| crystal | space group | method | calculated band gap [eV] | observed |
|---|---|---|---|---|
| C18H10Cl2O2S2 | P-1 | LDA | 1.24 | optical gap 2.08 eV (295 K, optical spectroscopy) |